InGaNSb (space group R3m) was studied in PET-OMat-S (machine-learned potential) (remark: without LO-TO splitting), where its highest zone-center phonon frequency equals 506 cm⁻¹.
Within HSE, ScOH (space group Fddd) (at 9 GPa) is found to have a calculated smallest direct gap of 3.372 eV.
Within PBE+U, GdPtZn (space group Pnma) is found to have a volume of 20.3 Å³ per atom.
Pb2Bi2O5 (space group P21/c) was studied in SCAN (remark: doubtful), where its hole mass (harmonic mean over directions) equals 1.127 m_e.
When Ge (Fd-3m) is measured, the microindentation hardness is 800 kgf/mm², or 7.85 GPa (single crystal), the longitudinal speed of sound is 5.18 km/s (293 K), the transverse speed of sound is 3.26 km/s and the Debye temperature is 370 K (diamond structure, approximate value). Within GFN1-xTB (tight binding), diamond-cubic germanium (space group Fd-3m) is found to have a Vickers hardness (empirical estimate) of 4.948 GPa, a longitudinal speed of sound in a polycrystal of 4.782 km/s, a transverse speed of sound in a polycrystal of 2.574 km/s and an elastic Debye temperature of 295.0 K.
When unstrained GaN (F-43m) is measured, the highest zone-centre phonon is 552 cm⁻¹. Within GGA-PBEsol, zinc-blende GaN (space group F-43m) (+1.6% biaxial strain in the (001) plane) (remark: without LO-TO splitting) is found to have a highest zone-center phonon frequency of 526 cm⁻¹.
Within GGA-PBE, CoAlO<sub>3</sub> (space group R-3) (at 9 GPa) (remark: doubtful) is found to have a hole mass (harmonic mean over directions) of 4.240 m_e.
ordered AlP<sub>0.25</sub>As<sub>0.75</sub> (space group Pmm2) (+2% biaxial strain in the (001) plane) was studied in GGA-PBEsol (remark: doubtful), where its static dielectric constant equals 11.6.
δ′-dititanium nitride (space group I4<sub>1</sub>/amd) (-0.8% biaxial strain in the (001) plane) was studied in WC, where its density of states within about 0.2 eV of the Fermi level equals 0.401 states/eV per atom.
LuFe<sub>2</sub>O<sub>4</sub> (space group C2/m) (-2% biaxial strain in the (001) plane) was studied in GGA-PBE, where its longest distance from Fe to its first shell of neighbours equals 2.302 Å and its strain normal to the (001) plane equals 3.038 %.
In experiments on Fe3Ga (Fm-3m), the ordered moment is 1.5 μB (for Fe, 298 K, site A). Within r²SCAN, L12 Fe<sub>3</sub>Ga is found to have a density of states within about 0.2 eV of the Fermi level of 0.361 states/eV per atom, a mean Fermi velocity of 3.612 10⁵ m/s, a spin polarisation near the Fermi level of -49.39 % and a largest spin moment on one atom of 2.547 μB.
Within MACE-MPA-0 (machine-learned potential), InScO<sub>3</sub> (space group P3m1) is found to have a formation energy of -2.59 eV per atom.
Within vdW-DF-C09, ZnNiBi<sub>2</sub> (space group P-3m1) (remark: without LO-TO splitting) is found to have a highest zone-center phonon frequency of 221 cm⁻¹.
Within r²SCAN, In2Al2PAs3 (space group R3m) (-0.8% biaxial strain in the (11-20) plane) is found to have a density of states within about 0.2 eV of the Fermi level of 0.415 states/eV per atom, an energy relative to the unstrained cell of 0.827 meV/atom and a mean in-plane stress, positive in tension of -0.920 GPa.
Within GGA-PBEsol, Pt<sub>3</sub>Cu<sub>2</sub>Hg<sub>3</sub> (space group P4mm) is found to have a density of states within about 0.2 eV of the Fermi level of 0.357 states/eV per atom.
A freestanding sheet of copper(I) chloride was studied in GGA-PBEsol, where its mean distance to the nearest neighbour equals 2.347 Å, its height between the outermost atoms equals 3.345 Å, its lattice constant a equals 3.713 Å and its mean distance from the Cl site to its 4 nearest neighbours equals 2.358 Å.